PBEsol predicts that trigonal ordered GaAs₀.₈₇₅P₀.₁₂₅ in P3m1 (-0.8% biaxial strain parallel to (0001)) has a volume of 22 Å³/atom.

Tersoff (force field) gives 21R-carborundum (+1.5% axial strain in the [0001] direction) a volume of 10 Å³/atom. In the lab, unstrained SiC (P3m1) shows a volume of 10.34 Å³/atom (diffraction).

PBE gives orthorhombic SnSi₂Ge₃ in Imm2 (+1.2% biaxial strain parallel to (001)) a volume of 25 Å³/atom.

PET-MAD-S 1.6 (machine-learned potential) gives orthorhombic nickel monosilicide (NiSi) in Pmmn a volume of 11 Å³/atom. Experimentally, NiSi (Pnma) has a volume of 12.15 Å³/atom (diffraction).

PET-MAD-S 1.6 (machine-learned potential) gives Ti2SiGe in Pmmm (at 5 GPa) a volume of 15 Å³/atom.

LDA predicts that rhombohedral Nb₅CN₄ in R-3m (external pressure of 9 GPa) has a volume of 10 Å³/atom.

MACE-MPA-0 (machine-learned potential) gives rhombohedral Sb₂Al₃P₄As in R3m a volume of 25 Å³/atom.

r2SCAN predicts that SnO2 in P63/mmc has a volume of 29 Å³/atom. Experimentally, SnO2 (P42/mnm) has a volume of 11.92 Å³/atom (diffraction).

rev-vdW-DF2 predicts that Sn3PtSe8 in P-3m1 (-1.6% biaxial strain in the (0001) plane) has a volume of 24 Å³/atom.

MACE-MPA-0 (machine-learned potential) predicts that monoclinic CdMn₂ZnTe₄ in Cm (-1% biaxial strain parallel to (001)) has a volume of 33 Å³/atom.

r2SCAN gives orthorhombic Ru₃Cu₂NiAl₆ in Cmmm (-1.2% axial strain in the [010] direction) a volume of 13 Å³/atom.

PBEsol gives orthorhombic ordered W₀.₅Mo₀.₅ in Cmme (+1.5% biaxial strain parallel to (001)) a volume of 16 Å³/atom.

PET-OMat-S (machine-learned potential) predicts that MnFe2Pd4Ni5 in Pmm2 (+2% biaxial strain in the (001) plane) has a volume of 13 Å³/atom.

LDA predicts that orthorhombic ZrTa₃Si₄ in Pmm2 (external pressure of 12 GPa) has a volume of 15 Å³/atom.

PET-OMAD-S (machine-learned potential) gives trigonal ordered GaP₀.₅As₀.₅ in P3m1 a volume of 21 Å³/atom.

PBEsol gives SnSi3O8 in C2 (-1.2% biaxial strain in the (001) plane) a volume of 15 Å³/atom.